When Na6LiAl3Ge2O12 [Pc] is calculated with HSE06, the theoretical least direct gap is 4.50 eV and the theoretical band gap with spin-orbit coupling is 4.48 eV.

When cubic praseodymium sesquioxide is calculated with r2SCAN (remark: 4f moments left out), the magnetic moment is 0.0 μB per atom.

We ran r2SCAN on SiC (carborundum) [#55] and found that its volume is 10 Å³ per atom. Experimentally, SiC (R3m) has a volume of 10.35 Å³/atom (diffraction).

We ran r2SCAN on CsZr28Se30 [P-6] (remark: the magnetic order is undecided) and found that its largest atomic moment is 0.13 μB, its magnetisation is 0.02 T and its size of the spin polarisation at Fermi level is 8 %.

We ran r2SCAN on F2 O4 Ti2 Zn1 [#5] and found that its volume is 11 Å³ per atom.

When an Al2 Hg1 Li2 S5(100) slab [#20] is calculated with r2SCAN (remark: may be polar), the surface energy is 1.3 J/m².

When Mn3 Nb8 O16 [#2] is calculated with r2SCAN, the formation energy is -2.5 eV per atom.

We ran r2SCAN+rVV10 on the (102) surface of BeGa2GeAs4 [I-42m] and found that its ionization energy is 5.2 eV.